At the DFT (PBEsol) level, La3Ni4Si4 (Immm) (+0.5% biaxial strain in the (001) plane) shows a DOS near EF (about ±0.4 eV) of 0.797 states/eV per atom, a strain energy of 0.314 meV atom⁻¹ and a mean in-plane stress (negative in compression) of 0.764 GPa.
At the DFT (PBE) level, NiPt3GeSi3 (Pm) ((010) plane strained biaxially by -3.6%) shows a DOS near EF (about ±0.2 eV) of 0.292 states/eV per atom, a strain energy of 29.82 meV atom⁻¹ and a mean in-plane stress (negative in compression) of -9.147 GPa.
At the PBE+D3(BJ) level, Sn3S2Se4 (C2/m) (+1% biaxial strain in the (100) plane) shows a lattice parameter a of 13.45 Å, a cell parameter along the b axis of 3.820 Å, a length of lattice vector c of 8.949 Å, a crystallographic density Dx of 5.486 g/cm³, a mean NN distance of 2.651 Å and a shortest bond length from Sn to its first coordination sphere of 2.598 Å.
According to SevenNet-l3i5 (machine-learned potential), AuAg3In (R3m) has a Hill shear modulus of 7.63 GPa, a Young's modulus (Voigt–Reuss–Hill average) of 22.15 GPa, a C11 of 86.09 GPa, a C12 of 77.18 GPa, a C13 of 65.54 GPa and a C33 of 106.6 GPa.
At the WC level, FePtGe2 (P21) ((001) plane strained biaxially by -2.4%) shows a largest on-site spin moment of 1.596 μB.
At the DFT (PBE) level, LiNbO3-type MgTiO3 (R3c) (remark: without LO-TO splitting) shows a highest phonon wavenumber at q = 0 (without LO–TO splitting) of 763 1/cm. When MgTiO3 (R-3) is measured, the highest zone-centre phonon is 714 cm⁻¹ (powder, 293 K, Raman spectroscopy).
According to DFT (r2SCAN), RuGa (Pnma) has a DOS near EF (about ±0.2 eV) of 0.953 states/eV per atom.
According to DFT (PBE), FeSi (P63/mmc) (started as wurtzite) (remark: doubtful) has a ΔHf of 0.31 eV/atom. Experiment gives FeSi (P213) a formation enthalpy of -0.39 eV/atom.
At the PET-OMAD-S (machine-learned potential) level, InB3P4 (P-43m) shows a minimum optical phonon frequency ω_min at the Γ point (imaginary modes negative) of 129.5 1/cm.
At the PBEsol+D3 level, ordered Si1.5Ge0.5C (I-4m2) (+1.6% [110] uniaxial strain) shows a cell volume per atom of 13.2 Å^3/atom.
According to rigid-ion Morse (force field), MgZn2O3 (P63mc) (+0.8% [1-100] uniaxial strain) has a strain energy of 0.213 meV atom⁻¹ and an axial stress under uniaxial loading (tensile positive) of 0.741 GPa.
According to DFT-LDA, ordered Si0.5Ge2.5N4 (Pm) (-1.5% uniaxial deformation along [010], cell otherwise fixed) (remark: doubtful) has a harmonic average of the effective mass of holes over crystal directions of 3.759 mₑ.
At the DFT (PBE) level, Sn3GeO8 (P2) (remark: doubtful: it includes the strain energy of another functional's geometry) shows a ΔHf of -1.59 eV/atom.
According to DFT (PBEsol), ScNbGa2Sb2 (Amm2) has a DOS near EF (about ±0.2 eV) of 0.356 states/eV per atom.
According to PBEsol+D3(BJ), K5LiS3 (P-62m) has a theoretical energy gap of 1.62 eV.
At the DFT (r2SCAN) level, ordered Sc0.75In0.25N (P21/m) shows a harmonic average of the effective mass of holes over crystal directions of 0.556 mₑ.
According to GW (G0W0@PBEsol), B1 SrO has a theoretical energy gap of 5.04 eV. In experiments on it, the band gap is 5.77 eV.
According to GW (G0W0@PBEsol), Al3BN4 (P3m1) has a theoretical Eg^dir of 6.088 eV.
At the DFT-LDA level, Mn3SnC (Pm-3m) shows a total magnetic moment per atom of 0.63 μB/atom. In the lab, Mn3SnC (Pm-3m) shows a saturation moment per atom of 0.42 μB (perovskite, ferromagnetic, per Mn atom).
According to HSE06@PBE, YAlO3 (I4/mcm) has a theoretical Eg^dir of 5.570 eV.
At the DFT (PBE) level, SiCO4 (P21) ((010) plane strained biaxially by +0.8%) shows a cell volume per atom of 11.2 Å^3/atom.
According to DFT-LDA, willemite-II Si3N4 has a crystallographic density Dx of 3.529 g/cm³, a mean NN distance of 1.736 Å, a lattice parameter a of 6.415 Å and a minimum nearest-neighbour distance for Si of 1.736 Å. Measurements on Si3N4 (phase not stated) find a density of 3.184 g/cm³.
At the DFT (r2SCAN) level, ordered Ta0.75Nb0.25C (C2/m) (+1.6% [010] uniaxial strain) shows a DOS near EF (about ±0.2 eV) of 0.329 states/eV per atom, a strain energy of 4.462 meV atom⁻¹ and an axial stress under uniaxial loading (tensile positive) of 8.091 GPa.
At the PET-OMAD-S (machine-learned potential) level, ordered Sn0.5Ge0.5 (Fmmm) (remark: without LO-TO splitting) shows a highest phonon wavenumber at q = 0 (without LO–TO splitting) of 203 1/cm.